According to DFT-PBEsol, the (010) orthorhombic FeAsCl surface in No. 31 (22.9 Å film) (remark: doubtful) has an ionization potential of 4.87 eV. Experiment gives bulk Si (phase not stated) a smallest direct gap of 3.4 eV (4.2 K, at the Γ point). At the HSE06@PBE level, the (11-20) hexagonal diamond silicon surface (9.6 Å film, hydrogen-capped) shows a calculated smallest direct gap of 2.256 eV. At the PBE+D4 level, an ultrathin sheet of rhombohedral ordered InTe0.5Se0.5 in No. 160 (1 layer) shows a hole mass (harmonic mean over directions) of 0.224 m_e. At the MACE-MPA-0 (machine-learned potential) level, hexagonal Au3PtSr4As4 in No. 194 shows an elastic constant C44 of 27.27 GPa, a highest zone-centre vibration of the computed cell of 189.7 cm⁻¹ and an energy of mixing from SrPtAs and SrAuAs in the P63/mmc structure of -1.165 meV/atom. At the DFT-PBE level, CrNiTe2 in Imm2 shows a lattice constant a of 4.011 Å, a lattice constant b of 11.38 Å, a lattice constant c of 7.123 Å, a density of 7.478 g/cm³, a mean distance to the nearest neighbour of 2.698 Å and a shortest distance between two atoms of 2.647 Å. At the rSCAN level, rhombohedral GaAlIn2O6 in No. 146 shows a volume of 10.6 Å³ per atom. Experiment gives K3CoF6 (Fm-3m) a = 8.55 Å (cubic) and a density of 3.11 g/cm³ (cubic). At the DFT-PBEsol level, cubic potassium hexafluorocobaltate(III) in No. 225 shows a lattice constant a of 8.726 Å, a density of 2.901 g/cm³, a mean distance to the nearest neighbour of 2.203 Å and a mean distance from K to its 6 nearest neighbours of 2.882 Å. At the DFT (LDA) level, the (11-20) rhombohedral TiVCN surface in No. 160 (5.8 Å film) shows a density of states within about 0.2 eV of the Fermi level of 0.570 states/eV per atom. According to DFT-PBE, a neutral S vacancy (next to 2 Hf and 1 Ti) in a sheet of Hf2ZrTiS8 (36-atom cell) has a work function of 5.08 eV. At the PBE+D3(BJ) level, HfSeTe in P3m1 shows a density of states within about 0.2 eV of the Fermi level of 0.218 states/eV per atom and a mean Fermi velocity of 4.191 10⁵ m/s. Experimentally, TiB2 (P6/mmm) has a formation enthalpy of -323.9 kJ/mol. According to DFT-PBE, hexagonal titanium diboride (remark: doubtful: it includes the strain energy of another functional's geometry) has an energy of formation of -1.05 eV per atom. At the AM05 level, neutral V_{Na} (site 1 of 3) in monoclinic ReNa5O6 in No. 12 (36-atom cell, from the pure elements) (remark: doubtful: it includes the strain energy of another functional's geometry) shows a defect formation energy of 3.95 eV. At the DFT-PBEsol level, the (010) monoclinic Zn2CdMgS4 surface in No. 8 (7.8 Å film) shows an electron affinity of 3.73 eV. According to DFT (LDA), an ultrathin sheet of trigonal VPBr in No. 156 (1 layer) (remark: doubtful: it includes the strain energy of another functional's geometry) has an energy of formation of -0.41 eV per atom. According to PBE+D3(BJ), I_{Se} (next to 2 Sn and 1 Zr) in monoclinic SnZrS2Se2 in No. 6 (1 in 8) has a substitution energy of -0.67 eV. At the optB88-vdW level, an ultrathin sheet of rhombohedral MoSeTe in No. 160 (3 layers) (remark: doubtful) shows an electron affinity of 3.67 eV.